| Formula | Space group | Case | observed | Method | Remark | Result |
|---|---|---|---|---|---|---|
| Au3 Ni3 Sn2 | No. 166 | +1.5% (112̄0) biaxial strain | - | r2SCAN | - | density of states within about 0.2 eV of the Fermi energy 0.439 states/eV per atom; E_strained − E_unstrained 1.180 meV per atom; direction-averaged in-plane stress σ_ip (positive for tension) 0.817 GPa |
| Ge1 I2 | - | two-dimensional crystal | - | HSE06 | - | electron affinity (EA) 3.43 eV |
| LiFeF4 | I41/amd | at 2.5 GPa | - | PBEsol | not the ground state | largest on-site spin moment 4.124 Bohr magnetons |
| NiAs-type CrSb | No. 194 | antiferromagnetic order between adjacent (0001) planes | CrSb (P63/mmc): band gap 0 eV (metallic, no gap) | r2SCAN | - | calculated energy band gap 0.00 eV |
| 3R-MoS₂ | - | +2.25% [0001]/[112̄0] shear strain | unstrained MoS2 (P63/mmc): highest zone-centre phonon 470 cm⁻¹ (300 K, infrared reflectivity) | SevenNet-l3i5+D3(BJ) (machine-learned potential) | without LO-TO splitting | highest phonon wavenumber at q = 0 (without LO–TO splitting) 459 cm^-1 |
| ordered Sn₀.₅Si₀.₁₂₅Ge₀.₃₇₅ | No. 156 | +2.4% [0001]/[112̄0] shear strain | - | PBE | - | mean nearest-neighbour (NN) spacing 2.612 angstrom; shortest bond length from Sn to its first coordination sphere 2.646 angstrom; largest Sn–ligand distance in the first coordination shell 2.862 angstrom |
| O6 Te1 Zn3 | No. 146 | -1.2% (0001) biaxial strain | - | PBEsol | - | CBM effective mass 0.23 mₑ |
| La1 Tm1 | No. 187 | - | - | PBE | - | ΔH_f 0.02 eV per atom |
| GeScSbSe4 | - | sheet | - | LDA | doubtful | VBM depth below vacuum 6.06 eV |
| Ti3NbN4 | Pm-3m | - | - | SevenNet-l3i5 (machine-learned potential) | - | G_VRH 122.3 GPa; Young's modulus E in the Hill approximation 323.1 GPa; elastic tensor component C11 533.0 GPa; elastic tensor component C12 184.4 GPa; elastic tensor component C44 96.20 GPa; Poisson's ratio (Voigt–Reuss–Hill average) 0.321 |
| As1 Mn1 | No. 194 | hexagonal wurtzite as starting point | ordered moment 3.3 μB (for Mn, 4 K, neutron diffraction) | MS2 | not the ground state | density of states within about 0.2 eV of the Fermi energy 0.617 states/eV per atom; mean Fermi speed 4.407 10⁵ m/s; spin polarisation of the electronic states near the Fermi level -4.08 %; largest on-site spin moment 3.652 Bohr magnetons |
| Cl3 Y1 | No. 12 | - | a = 6.92, b = 11.94, c = 6.44 Å (diffraction, on the paper's own axes), density 2.61 g/cm³ (monoclinic, 298 K, X-ray density) | PBE+D3(BJ) | - | lattice parameter a 6.841 angstrom; cell parameter along the b axis 11.80 angstrom; cell parameter along the c axis 6.347 angstrom; volumetric mass density 2.712 g/cm3; mean nearest-neighbour (NN) spacing 2.638 angstrom; conventional-cell β 111.0 degrees |
| super-Cmcm InSb | - | - | InSb (F-43m): volume 33.98 Å³/atom (diffraction) | MACE-MPA-0 (machine-learned potential) | doubtful: it relaxed to a cell whose proportions differ from the given one's by over 8% | volume per atom 29.4 Å³/atom |
| PbCd3Se2Te2 | Cm | - | - | GLLB-SC | - | CBM effective mass 0.26 mₑ |
| ordered Rb₀.₄K₀.₆Cl | No. 12 | -1% (001) biaxial strain | - | PBEsol | - | largest Rb–ligand distance in the first coordination shell 3.351 angstrom; perpendicular strain ε_⊥ along the (001) normal 1.037 % |
| Ag2 Co1 Cu5 | No. 156 | - | - | WC | - | density of states within about 0.2 eV of the Fermi energy 0.486 states/eV per atom; spin polarisation of the electronic states near the Fermi level -38.56 %; largest on-site spin moment 1.671 Bohr magnetons |
| Au1 Cu1 Sn2 | No. 44 | - | - | SevenNet-0 (machine-learned potential) | - | volume per atom 21.6 Å³/atom |
| PtPd3Ge4 | Pm | -3% biaxial strain in the (001) plane, other dimensions held | - | PBE | - | density of states within about 0.2 eV of the Fermi energy 0.308 states/eV per atom; E_strained − E_unstrained 27.20 meV per atom; direction-averaged in-plane stress σ_ip (positive for tension) -9.178 GPa |
| Bi1 Co1 Zr1 | No. 216 | -0.5% [001] uniaxial strain | - | MACE-MPA-0 (machine-learned potential) | - | E_strained − E_unstrained 0.343 meV per atom; uniaxial stress σ (positive in tension) -1.106 GPa |
| nickeline (NiAs) | No. 194 | -1% (101̄0) biaxial strain | unstrained NiAs (NiAs type, P63/mmc): a = 3.619, c = 5.049 Å; unstrained NiAs (hexagonal, P63/mmc): density 7.57 g/cm³ | PBEsol | - | cell parameter along the c axis 4.893 angstrom; volumetric mass density 8.049 g/cm3; mean nearest-neighbour (NN) spacing 2.414 angstrom; shortest bond length from As to its first coordination sphere 2.414 angstrom; largest As–ligand distance in the first coordination shell 2.417 angstrom; perpendicular strain ε_⊥ along the (101̄0) normal 1.266 % |
| Br4 Cl2 La1 Sc1 | No. 6 | +0.75% [001] uniaxial strain | - | PW91 | - | CBM effective mass 1.89 mₑ |
| ordered Sn₀.₂Si₀.₈C | No. 160 | - | - | GFN1-xTB (tight binding) | - | CBM effective mass 0.66 mₑ |
| B2 RuSi | - | at a pressure of 4.5 GPa | - | r2SCAN | - | volume per atom 12.2 Å³/atom |
| LaNbO4 | Cmmm | - | LaNbO4 (monoclinic fergusonite, C2/c): band gap 4.35 eV (powder, UV-vis diffuse reflectance) | HSEsol | - | calculated lowest direct band-gap energy E_dir 3.912 eV |
| ScTiO3 | R3m | - | - | r2SCAN | - | volumetric mass density 3.908 g/cm3; mean nearest-neighbour (NN) spacing 1.958 angstrom; lattice parameter a 5.370 angstrom; cell parameter along the c axis 7.187 angstrom; mean Sc-site bond distance (CN = 3) 2.095 angstrom |
| Be3 Cs1 F9 Mn1 | No. 188 | - | - | PBE+U | - | lattice parameter a 7.001 angstrom; cell parameter along the c axis 10.07 angstrom |
| As | - | two-dimensional crystal | - | MACE-MPA-0 (machine-learned potential) | - | mean in-plane stiffness (2D Young's modulus) 40.27 N/m |
| AuAgTe4 | P2/c | - | volume 27.81 Å³/atom (diffraction) | r2SCAN | - | volume per atom 29.4 Å³/atom |
| Hf3 N4 O6 Ti3 | No. 8 | +2.4% (001) biaxial strain | - | r2SCAN | - | volume per atom 13.1 Å³/atom |
| Bi1 Nb1 O4 | No. 65 | - | - | vdW-DF-cx | - | ΔH_f -2.10 eV per atom |
| Cd1 O4 Sn2 Zn1 | No. 44 | - | - | MACE-MPA-0+D3(BJ) (machine-learned potential) | - | volume per atom 17.0 Å³/atom |
| Ag2 Ga1 Sr1 | No. 166 | - | - | PET-OMat-S (machine-learned potential) | without LO-TO splitting | highest phonon wavenumber at q = 0 (without LO–TO splitting) 154 cm^-1 |